Calculated properties

As measured, MoMnO4 (C2/m) has a formation enthalpy of -284.8 kcal/mol (298 K, solution calorimetry). rSCAN predicts that MoMnO₄ (Cmmm) (remark: doubtful: it includes the strain energy of another functional's geometry) has a ΔEf of -2.10 eV/atom.
SevenNet-0 (machine-learned potential) gives Pb₂HfRuO₆ (I4mm) a ΔEf of -1.76 eV/atom.
PET-OMAD-S (machine-learned potential) predicts that KYCu10 (P6/mmm) has a ΔEf of 0.04 eV/atom.
GGA-PBE gives AlHf₂NbO₈ (Cmm2) (remark: doubtful: it includes the strain energy of another functional's geometry) a ΔEf of -3.16 eV/atom.
PW91 gives TaSiC₂ (R3m) (remark: doubtful: it includes the strain energy of another functional's geometry) a ΔEf of 0.06 eV/atom.
Experimentally, MgSb2O6 (P42/mnm) has a formation enthalpy of -1733 kJ/mol (at 298 K, from the Gibbs energy and entropy). GGA-PBE gives MgSb₂O₆ (magnesium antimonate) (Cmmm) a ΔEf of -1.70 eV/atom.
In the lab, BaTiO3 (P4mm) shows a formation enthalpy of -1660 kJ/mol (298 K, Barin's thermochemical tables). r²SCAN predicts that BaTiO₃ (barium titanate) (P6₃/mmc) has a ΔEf of -3.28 eV/atom.
GGA-PBE gives LiCo₆P₄ (P6̄m2) a ΔEf of -0.66 eV/atom.